Formula, Symmetry, Case, Theory, Result, expt.
Cd₂FN, R3̄m, uniaxial [0001] strain of +1.5%, PBEsol, cell parameter a 3.424 Å; lattice parameter c 16.78 Å; density 7.538 g/cm^3; mean NN distance 2.365 Å; smallest first-neighbour distance of fluorine 2.553 Å; distance from fluorine to the furthest atom in its first coordination sphere 2.553 Å, -
C₃Hf₃NTi, R3m, "(0001) biaxial strain, ε = +1%", PBE, cell parameter a 3.260 Å; lattice parameter c 31.23 Å; density 10.98 g/cm^3; mean NN distance 2.260 Å; smallest first-neighbour distance of titanium 2.229 Å; distance from titanium to the furthest atom in its first coordination sphere 2.273 Å, -
GeSi3C3Sn, P3m1, -, PBE, cell parameter a 3.382 Å; lattice parameter c 11.53 Å; density 4.530 g/cm^3; mean NN distance 2.003 Å, -
HfS₈Sn₂Zr, P3m1, "(0001) biaxial strain, ε = +1.6%", PBE+D3(BJ), cell parameter a 3.702 Å; lattice parameter c 23.07 Å; density 4.632 g/cm^3; mean NN distance 2.578 Å; smallest first-neighbour distance of hafnium 2.558 Å; distance from hafnium to the furthest atom in its first coordination sphere 2.558 Å, -
SnSi5C2, Cm, +1.5% biaxial strain in the (001) plane, r2SCAN, cell parameter a 12.23 Å; b 3.609 Å; lattice parameter c 6.150 Å; density 3.523 g/cm^3; mean NN distance 2.055 Å; smallest first-neighbour distance of silicon 1.914 Å, -
CdZn5O6, Cm, +1% uniaxial strain along [100], PBE, cell parameter a 12.41 Å; b 3.324 Å; lattice parameter c 7.911 Å; density 5.634 g/cm^3; mean NN distance 2.016 Å; smallest first-neighbour distance of oxygen 1.975 Å, -
Al2Cu, P-3m1, -2% biaxial strain in the (0001) plane, PBEsol, cell parameter a 2.775 Å; lattice parameter c 6.257 Å; density 4.675 g/cm^3; mean NN distance 2.547 Å; smallest first-neighbour distance of aluminum 2.547 Å; distance from aluminum to the furthest atom in its first coordination sphere 2.801 Å, "unstrained Al2Cu (khatyrkite, I4/mcm): density 4.42 g/cm³ (calculated from X-ray cell, natural crystal with minor Zn)"
GeO₆Si₂, C2, uniaxial [001] strain of +2.4%, PBEsol, cell parameter a 8.606 Å; b 4.922 Å; lattice parameter c 5.644 Å; density 3.123 g/cm^3; mean NN distance 1.640 Å; ⟨ε⊥⟩ -0.438 %, -
LaNaO₆Sn₂, I4̄2m, "(110) biaxial strain, ε = -1%", PBEsol, cell parameter a 5.596 Å; lattice parameter c 8.120 Å; density 6.469 g/cm^3; mean NN distance 2.130 Å; smallest first-neighbour distance of sodium 2.543 Å; distance from sodium to the furthest atom in its first coordination sphere 2.798 Å, -
wurtzite GaN, P6₃mc, 10 GPa, PBE, cell parameter a 3.163 Å; lattice parameter c 5.154 Å; density 6.226 g/cm^3; mean NN distance 1.934 Å; smallest first-neighbour distance of nitrogen 1.934 Å; distance from nitrogen to the furthest atom in its first coordination sphere 1.941 Å, "GaN (wurtzite, P63mc) at ambient pressure: a = 3.188, c = 5.183 Å, density 6.095 g/cm³ (300 K)"
GeSi7, Amm2, -, PBEsol, cell parameter a 3.872 Å; b 7.734 Å; lattice parameter c 10.92 Å; density 2.734 g/cm^3; mean NN distance 2.359 Å; smallest first-neighbour distance of silicon 2.349 Å, -
Fe₂O₃, R3̄c, uniaxial [112̄0] strain of -1%, PBE, cell parameter a 4.799 Å; lattice parameter c 13.34 Å; density 6.031 g/cm^3; mean NN distance 1.894 Å; smallest first-neighbour distance of oxygen 1.891 Å; distance from oxygen to the furthest atom in its first coordination sphere 1.970 Å, "unstrained Fe2O3 (haematite, R-3c): density 5.3 g/cm³ (specific gravity); unstrained Fe2O3 (hematite, R-3c): a = 5.04, c = 13.76 Å"
AlInN₂, P3m1, -, PBE, cell parameter a 3.340 Å; lattice parameter c 16.44 Å; density 5.327 g/cm^3; mean NN distance 1.980 Å, -
CoPdRu₂Si₈, R3m, 3 GPa, PBEsol, cell parameter a 3.762 Å; lattice parameter c 41.55 Å; density 5.792 g/cm^3; mean NN distance 2.361 Å; smallest first-neighbour distance of silicon 2.221 Å; distance from silicon to the furthest atom in its first coordination sphere 2.706 Å, -
CdNb, Pmma, "(001) biaxial strain, ε = +0.5%", r2SCAN, cell parameter a 4.879 Å; b 2.899 Å; lattice parameter c 5.423 Å; density 8.890 g/cm^3; mean NN distance 2.824 Å; smallest first-neighbour distance of cadmium 2.868 Å, -
FeNi₄Pt, P3m1, "(0001) biaxial strain, ε = +1%", PBEsol, cell parameter a 2.586 Å; lattice parameter c 12.14 Å; density 11.47 g/cm^3; mean NN distance 2.465 Å; smallest first-neighbour distance of nickel 2.428 Å; distance from nickel to the furthest atom in its first coordination sphere 2.661 Å, -
Ge₄Ni₃Pd, Pm, 3 GPa, PBE, cell parameter a 5.474 Å; b 3.494 Å; lattice parameter c 5.927 Å; density 8.394 g/cm^3; mean NN distance 2.383 Å; smallest first-neighbour distance of nickel 2.319 Å, -
Ga6P4SbAs, Pm, -, PBEsol, cell parameter a 6.841 Å; b 3.948 Å; lattice parameter c 9.667 Å; density 4.699 g/cm^3; mean NN distance 2.380 Å; conventional unit cell angle β 90.04 degrees, -
Mo₂S₃Se, P3m1, 1.5 GPa, r2SCAN+D3(BJ), cell parameter a 3.187 Å; lattice parameter c 12.24 Å; density 5.660 g/cm^3; mean NN distance 2.417 Å, -
ReMn5Pt2, P4/mmm, -3% biaxial strain in the (001) plane, PBE, cell parameter a 3.662 Å; lattice parameter c 7.532 Å; density 13.99 g/cm^3; mean NN distance 2.589 Å; smallest first-neighbour distance of platinum 2.589 Å; distance from platinum to the furthest atom in its first coordination sphere 2.634 Å, -
Al₃FeY₁₀, P6₃/mmc, -, PBE, cell parameter a 9.517 Å; lattice parameter c 9.614 Å, -
hcp Y, P63/mmc, -, PBEsol, cell parameter a 3.597 Å; lattice parameter c 5.561 Å; density 4.739 g/cm^3; mean NN distance 3.470 Å, "a = 3.648, c = 5.732 Å (hcp), density 4.46 g/cm³ (hexagonal, 298 K)"
Al₂PSb, R3m, uniaxial [0001] strain of -1%, PBE, cell parameter a 4.149 Å; lattice parameter c 20.20 Å; density 3.420 g/cm^3; mean NN distance 2.462 Å; smallest first-neighbour distance of antimony 2.605 Å; distance from antimony to the furthest atom in its first coordination sphere 2.664 Å, -
Mg₄N₈SiSn₃, P3m1, -, PBE, cell parameter a 6.737 Å; lattice parameter c 5.496 Å; density 4.562 g/cm^3; mean NN distance 1.956 Å, -